C8H12S2 [Cmce]; r2SCAN+rVV10; volume 9.0 Å³/atom [measured: volume = 9.79 Å³/atom (293 K, diffraction)]
BaNiPuS4 [P-1]; r2SCAN meta-GGA; volume 23.6 Å³/atom
Na2GeIr2S6 [C2/m]; r2SCAN meta-GGA; volume 19.6 Å³/atom
MgIn2Bi2 [Cm]; r2SCAN+rVV10; volume 30.3 Å³/atom
NaTl3Cu4Te2O12 [C2/m]; r2SCAN meta-GGA; volume 14.0 Å³/atom
RaPa2N4 [Fd-3m]; r2SCAN meta-GGA; volume 19.2 Å³/atom
RhIBr2 [C2/m]; r2SCAN+rVV10; volume 28.0 Å³/atom
Ra2CeS4 [Pbam]; r2SCAN+rVV10; volume 31.3 Å³/atom